Formula & Space group & System & experimental value & Theory & Mean atomic volume [Å3/atom] \\
\hline
SiC & Imm2 & - & SiC (24-layer polytype, R3m): volume = 10.37 Å³/atom (diffraction) & r2SCAN & 11.3 \\
ZrSn3O8 & Pmmm & - & - & r2SCAN+D3(BJ) & 12.2 \\
In4Bi & P-3m1 & - & - & HSE06 & 28.0 \\
W2GaC & R3m & - & - & HSE06 & 13.1 \\
Sn3GeS2Se6 & P3m1 & -0.8% biaxial strain in the (0001) plane & - & HSE06+D3(BJ) & 22.8 \\
MgHg4STe4 & I-4m2 & under 3 GPa & - & PBEsol & 30.4 \\
MgHgZnSe3 & P3m1 & biaxial ε_∥ = -2%, (11-20) plane & - & HSE06 & 25.7 \\
KInO2 & P63/mmc & +1% biaxial strain in the (11-20) plane & - & HSE06 & 14.7 \\
Sc2ZnAl & Cmmm & - & - & r2SCAN & 18.9 \\
HfZrNiGa3 & R3m & - & - & optPBE-vdW & 16.4 \\
ZrSn2S5Se & P3m1 & biaxial ε_∥ = +0.8%, (0001) plane & - & r2SCAN+D3(BJ) & 23.7 \\
ordered Mg0.6Zn0.4O & I4/mmm & - & - & PET-OMAD-S (machine-learned potential) & 9.5 \\
wurtzite CdS & P63mc & - & volume = 25.12 Å³/atom (diffraction) & PET-OMat-S+D3(BJ) (machine-learned potential) & 25.2 \\
Y2PtZn & P4/mmm & - & - & PBEsol & 21.2 \\
Ba4Te3Se & Pm-3m & - & - & HSE06 & 42.0 \\
LiCdSb & P6_3mc & - & - & PBEsol & 23.5 \\